First-principles data

PET-OMat-S (machine-learned potential) gives TiRhCoSn in R3m a B0 of 169 GPa.

r2SCAN+rVV10 predicts that cubic perovskite NiTlF3 in No. 221 (+1% biaxial strain parallel to (110)) has a magnetic moment per atom of 0.00 μ_B/atom. In experiments on unstrained NiTlF3 (6H, P63/mmc), the saturation moment per atom is 0.084 μB (77 K).

DFT-LDA gives rhombohedral Cr2Ti2HfN5 in No. 166 (remark: not the ground state) a magnetic moment per atom of 0.45 μ_B/atom.

DFT (PBEsol) gives orthorhombic In2Cu2Au7 in No. 71 (+3% biaxial strain parallel to (001)) an atomic volume of 17.7 Å^3/atom.

TM predicts that triclinic C14H8Fe2N6O4S4 in No. 2 (external pressure of 2 GPa) has a largest on-site spin moment of 1.985 Bohr magnetons.

MS1 gives orthorhombic C4H5NO3 in No. 19 (external pressure of 3 GPa) a calculated electronic band gap of 4.65 eV.

DFT-LDA predicts that rhombohedral Al4Te2SeS in No. 160 has an atomic volume of 25.9 Å^3/atom.

TASK gives herzenbergite (SnS) (-1.6% biaxial strain parallel to (001)) a calculated min. direct gap of 2.139 eV. When unstrained SnS (alpha-SnS, orthorhombic Pnma) is measured, the smallest direct gap is 1.3 eV (single crystal, 300 K, spectroscopic ellipsometry).

PET-MAD-S 1.6 (machine-learned potential) gives trigonal Mg7HgS6Se2 in No. 156 an atomic volume of 24.0 Å^3/atom.

sX-LDA gives orthorhombic Bi4Mg2CaSrCs4 in No. 40 a calculated electronic band gap of 0.77 eV.

PBEsol+DMFT predicts that orthorhombic Ru2BaGe2 in No. 70 has a largest paramagnetic-state d-shell local moment at long times of 0.000 Bohr magnetons, a largest instantaneous d-shell moment m_inst of 1.425 Bohr magnetons and a quasiparticle mass enhancement of 1.126.

SCAN+rVV10 gives tetragonal NbFeLaBaO6 in No. 82 a magnetic moment per atom of 0.40 μ_B/atom.

DFT (r2SCAN) predicts that Nb4W2CoNi in R-3m (+2% biaxial strain in the (0001) plane) has a calculated electronic band gap of 0.00 eV.

GFN1-xTB (tight binding) gives hexagonal Mo2NbHfS8 in No. 187 a calculated electronic band gap of 0.00 eV.

DFT (r2SCAN) predicts that tetragonal MoTiN in No. 109 (uniaxially strained by +2% along [110]) has an atomic volume of 12.1 Å^3/atom.

hybrid DFT (HSE06) gives Na2PdNiH6 in P-3m1 an atomic volume of 10.9 Å^3/atom.

SevenNet-0 (machine-learned potential) gives orthorhombic Au2CsBr3 in No. 63 (remark: doubtful: it relaxed to a cell whose proportions differ from the given one's by over 8%; without LO-TO splitting) a highest-frequency Γ mode without LO–TO splitting of 213 cm⁻¹.

EAM (force field) gives WAu5Pd2 in Fmmm a B0 of 167 GPa.

DFT (PBEsol) predicts that cubic InAgAuCo in No. 216 (remark: not the ground state) has an average DOS within approximately ±0.2 eV of the Fermi level of 0.966 states/eV per atom, an average electron speed at the Fermi level of 3.289 10⁵ m/s, a spin polarization ratio near the Fermi energy of -56.95 % and a largest on-site spin moment of 0.938 Bohr magnetons.

r2SCAN+rVV10 predicts that tetragonal TeOBr4 in No. 87 (remark: doubtful) has a conduction-band effective mass of 0.45 m₀.

AM05 predicts that orthorhombic Al2Ru in No. 63 has an atomic volume of 13.7 Å^3/atom.

DD-PBE0 predicts that monoclinic TlKO in No. 12 (uniaxially strained by -3.6% along [010]) has a calculated electronic band gap of 2.11 eV.

MACE-MPA-0 (machine-learned potential) predicts that orthorhombic Pb2NiY in No. 63 has a lowest optical phonon frequency at Γ (imaginary shown as negative) of -37.16 cm⁻¹.

DFT (PBEsol) predicts that tetragonal CuCo6Ta in No. 123 (uniaxially strained by +2% along [001]) has a mean lateral strain ε_lat of -0.721 %.

PET-MAD-S 1.6 (machine-learned potential) gives SnGe3Si10 in R3m a lowest optical phonon frequency at Γ (imaginary shown as negative) of 39.82 cm⁻¹.

SCAN+rVV10 predicts that rhombohedral Mg3Be2Se2Te3 in No. 160 has an atomic volume of 26.1 Å^3/atom.

DFT (PBEsol) gives cubic InRhRuTi in No. 216 an average DOS within approximately ±0.2 eV of the Fermi level of 0.150 states/eV per atom, an average electron speed at the Fermi level of 3.406 10⁵ m/s, a Voigt–Reuss–Hill shear modulus of 94.62 GPa, a Young's modulus E in the Hill approximation of 246.8 GPa, a second-order elastic constant C11 of 323.8 GPa and a second-order elastic constant C12 of 153.1 GPa.

hybrid DFT (HSE06) gives tetragonal Al2CuNi in No. 123 (-1% biaxial strain parallel to (001)) an average DOS within approximately ±0.2 eV of the Fermi level of 0.174 states/eV per atom, an average electron speed at the Fermi level of 12.60 10⁵ m/s, a strain energy Es of 1.441 meV per atom and an average in-plane normal stress (+ tensile, − compressive) of -1.439 GPa.

DFT-LDA predicts that rhombohedral COS in No. 160 (external pressure of 1 GPa) has an atomic volume of 16.8 Å^3/atom.

DFT (r2SCAN) gives Nb5Cr4 in I4/mmm (on the lattice of V5Cr4) a calculated electronic band gap of 0.00 eV.

DFT (PBEsol) gives tetragonal TlBa2O3F in No. 129 (remark: doubtful: the gap is so narrow that the bands may be inverted) a hole effective mass (harmonic mean over directions) of 0.795 m₀.

DFT (r2SCAN) predicts that cubic Zn4AuY in No. 216 (using the YRhZn4 cell parameters) has an average DOS within approximately ±0.2 eV of the Fermi level of 0.516 states/eV per atom.